Simulation summary

Formula; Space group; Theory; Mean atomic volume [Å³/atom]; experimental value
Pd5Pt2Ag2 intermetallic; No. 2; r2SCAN; 15.4; -
BaV2TeO8; P21/c; r2SCAN; 15.1; volume 15.06 Å³/atom (293 K, diffraction)
CeCmPo6; Amm2; r2SCAN+rVV10; 34.3; -
Ce3ZnAlS7 (cerium zinc aluminum sulfide); No. 173; r2SCAN; 22.8; -
C8H7N3; No. 14; r2SCAN+rVV10; 9.2; -
NbPd6Sn intermetallic; No. 123; r2SCAN; 15.7; -
ScZrNi4Al2 intermetallic; No. 187; r2SCAN; 14.4; -
BaCoSi2; Pmmn; r2SCAN; 20.2; -
Tl3Mn2Br3Cl4; No. 71; r2SCAN+U+rVV10; 28.5; -
Pu2Br3F2; No. 12; r2SCAN+rVV10; 25.4; -
C2H8N10; No. 14; r2SCAN+rVV10; 8.9; volume 9.38 Å³/atom (150 K, diffraction)
LaPd6Cu6; Immm; r2SCAN; 14.6; -
SrLa2GeN; No. 123; r2SCAN+rVV10; 25.5; -
Mg3AgAu4; P4/mmm; r2SCAN; 17.4; -
Sr7V4Te12O41; No. 2; r2SCAN; 16.0; -
Ti4MoNi3 intermetallic; No. 47; r2SCAN; 13.9; -